With PW91, we obtain for a sheet of GaSBr an electron affinity χ of 5.00 eV.
Calculations on monoclinic copper chromium manganese oxide (Cu2CrMnO4) (C2/c) with PBE+U yield a lattice parameter a of 9.768 angstrom, a lattice constant b of 7.529 angstrom, a lattice parameter c of 6.226 angstrom and a β (conventional cell) of 126.1 °.
Calculations on Ru2GaBi (P21) with r2SCAN meta-GGA yield a mean atomic volume of 16.8 Å3/atom.
Calculations on TiSnS4 (P3m1) with r2SCAN meta-GGA yield a m_h* (harmonic average over directions) of 0.771 m_e.
Calculations on tetragonal GeS2Sn (P4mm) with DFT-LDA (remark: doubtful: the gap is so narrow that the bands may be inverted) yield a m_h* (harmonic average over directions) of 0.381 m_e.
With GLLB-SC, we obtain for rhombohedral B2MgO6Zr (R-3) ((0001) plane strained biaxially by -2.25%, remaining dimensions unchanged) a calculated E_g^dir of 7.901 eV.
Calculations on rhombohedral As4Ga5P (R3m) with DFT (PBE) yield a m_h* (harmonic average over directions) of 0.064 m_e.
With DFT (PBEsol), we obtain for CoMnO3 (R-3) (+3% uniaxial strain along [0001], other dimensions held) a calculated energy gap of 0.00 eV.
Calculations on Pd2In2Bi (P3m1) with DFT (PBEsol) yield a mean density of states in a window of roughly ±0.2 eV centred on E_F of 0.410 states/eV per atom.
With r²SCAN+D3(BJ), we obtain for tetragonal magnesium zinc chloride (MgZnCl4) (P-4m2) (under uniaxial strain of -2% in the [110] direction) a lattice parameter a of 3.744 angstrom, a lattice parameter c of 10.48 angstrom, a mass per unit volume of 2.617 g/cm3, a ⟨d_NN⟩ of 2.306 angstrom, a minimum first-shell coordination distance d_min of Zn of 2.283 angstrom and a longest Zn–X distance (X = first-shell neighbor) of 2.283 angstrom.
Calculations on rhombohedral lithium platinum fluoride (LiPtF6) (R-3) with DFT (PBE) (remark: doubtful: it includes the strain energy of another functional's geometry) yield a heat of formation of -1.71 eV per atom.
Calculations on tetragonal niobium titanium molybdenum nitride (NbTi2MoN4) (P4/mmm) (under 2 GPa pressure) with DFT (PBE) yield a mean density of states in a window of roughly ±0.2 eV centred on E_F of 0.529 states/eV per atom.
With DFT (PBE), we obtain for rhombohedral scandium aluminum gallium nitride (ScAlGa2N4) (R3m) ((0001) in-plane biaxial strain of +1.6%) a lowest optical phonon frequency at Γ (imaginary shown as negative) of 100.6 cm-1, an average high-frequency dielectric constant of 8.485, a direction-averaged n(0) of 2.913 and a double refraction (n_e − n_o) of -0.071.
Calculations on trigonal Hf3Se4Te2 (P-3m1) with rev-vdW-DF2 yield a heat of formation of -1.16 eV per atom.
With PET-MAD-S 1.6 (machine-learned potential), we obtain for Nb7Co6 (R-3m) (+1% uniaxial strain along [0001]) a mean atomic volume of 14.3 Å3/atom.
With PET-OMAD-S (machine-learned potential), we obtain for monoclinic Al2As3In2P (Cm) (under uniaxial strain of -1.6% in the [010] direction) an energy relative to the unstrained structure of 1.651 meV atom⁻¹ and a uniaxial tensile stress (negative in compression) of -1.349 GPa.
Calculations on tetragonal Bi2ClO4Y (P4/mmm) with BLYP yield a calculated energy gap of 1.52 eV. In the lab, it shows an optical gap of 2.5 eV (from a Tauc plot that assumes an indirect gap, at an unstated temperature, by diffuse reflectance, on a powder).
With DFT (PBEsol), we obtain for hexagonal ClSbSn2 (P-6m2) a mean atomic volume of 29.4 Å3/atom.
Calculations on perovskite KZnF3 (Pm-3m) (-0.75% uniaxial strain along [001]) with rSCAN (remark: doubtful) yield a m_h* (harmonic average over directions) of 1.157 m_e.
Calculations on orthorhombic AlB7P8 (Imm2) with PBE+D3(BJ) yield a mean atomic volume of 16.1 Å3/atom.
With RPBE, we obtain for Ni2GaAs (Pmc21) (+1% biaxial strain in the (001) plane) a mean density of states in a window of roughly ±0.2 eV centred on E_F of 0.362 states/eV per atom.
Calculations on hexagonal LiEuPb intermetallic (P63mc) with PBE+U yield a mean atomic volume of 28.9 Å3/atom.
With DFT (PBE), we obtain for Cs2BiAsO4 (C2) a mass per unit volume of 5.168 g/cm3, a ⟨d_NN⟩ of 2.223 angstrom, a lattice parameter a of 8.189 angstrom, a lattice constant b of 9.839 angstrom, a lattice parameter c of 5.761 angstrom and a β (conventional cell) of 121.8 °.
Calculations on cubic hafnium indium nitride (Hf3InN4) (Pm-3m) with r2SCAN meta-GGA yield a bulk modulus K of 242 GPa.
Calculations on fcc nickel with PW91 yield a net spin moment of 0.60 Bohr magnetons per atom. Experimentally, it has a saturation moment per atom of 0.616 μB.
Calculations on tetragonal hafnium zirconium titanium nitride (HfZrTiN3) (I4mm) ((100) in-plane biaxial strain of +2.25%) with SevenNet-l3i5 (machine-learned potential) yield a mean atomic volume of 11.6 Å3/atom.
Calculations on Pb4SiIBr3 (P-43m) with PET-OMat-S (machine-learned potential) yield a mean atomic volume of 42.5 Å3/atom.
Calculations on Zn2SeTe (P3m1) with DFT (PBEsol) yield a mean atomic volume of 25.2 Å3/atom.
Calculations on emplectite BiCuS2 ((001) in-plane biaxial strain of +1.2%) with DFT (PBE) yield a lattice parameter a of 6.359 angstrom, a lattice constant b of 3.996 angstrom, a lattice parameter c of 14.27 angstrom, a mass per unit volume of 6.168 g/cm3, a ⟨d_NN⟩ of 2.394 angstrom and a minimum first-shell coordination distance d_min of S of 2.301 angstrom. Measurements on BiCuS2 (Pnma) find a = 6.141, b = 3.919, c = 14.524 Å (diffraction, on the paper's own axes). Measurements on unstrained BiCuS2 (emplectite, Pnma) find a density of 6.38 g/cm³.
With DFT-LDA, we obtain for tetragonal lithium scandate (LiScO2) (I41/amd) (remark: doubtful) a m_h* (harmonic average over directions) of 1.360 m_e.
With AM05, we obtain for rutile vanadium dioxide (P42/mnm) (under 6 GPa pressure) a mean atomic volume of 9.4 Å3/atom. In the lab, VO2 (P42/mnm) at ambient pressure shows a volume of 9.77 Å³/atom (diffraction).
Calculations on NiAs-type titanium monotelluride with DFT (PBEsol) (remark: doubtful) yield a mean carrier speed at the Fermi energy of 2.082 10⁵ m/s.